beta-Si3N4 (space group P63/m), (0001) surface, 7.2 Å film by PBE+D3 => E_vac − E_CBM 3.82 eV [measured: Si3N4 (amorphous): electron affinity 2.1 eV]
ordered Ga0.5Al0.5As (space group #31), (110) facet, 3.6 Å thick film by LDA => E_vac − E_CBM 4.74 eV
corundum-type In2O3, (0001) facet, 9.7 Å thick film by PBEsol => E_vac − E_CBM 5.09 eV [measured: In2O3 (Ia-3): electron affinity 4.45 eV]
ZrTiO4 (space group P21/m), (010) surface, 5.8 Å film by PBE+U => E_vac − E_CBM 3.12 eV
In3PAsSb (space group Imm2), (010) surface, 10.9 Å film by PBE => E_vac − E_CBM 4.10 eV
Ga2AlAs3 (space group #119), (100) facet, 8.1 Å thick film by PBE => E_vac − E_CBM 3.98 eV
MgSb2O6 (space group #136), (100) facet, 7.1 Å thick film by LDA => E_vac − E_CBM 6.66 eV
wurtzite CdTe (space group P63mc), (10-10) surface, 4.0 Å film by HSE06@PBE => E_vac − E_CBM 3.25 eV [measured: CdTe (F-43m): electron affinity 4.28 eV]
ordered In0.8Al0.2P (space group #160), (11-20) facet, 6.2 Å thick film by PBE => E_vac − E_CBM 4.59 eV
m-HfO2, (001) facet, 10.5 Å thick film by LDA => E_vac − E_CBM 3.31 eV [measured: HfO2 (phase not stated): electron affinity 2.7 eV]
Hf3S5Te (space group R3), sheet, 2 layers by PBE+D3(BJ) (remark: doubtful) => E_vac − E_CBM 4.99 eV
γ-TeO2 (space group P212121), (010) surface, 5.1 Å film by PBE => E_vac − E_CBM 2.85 eV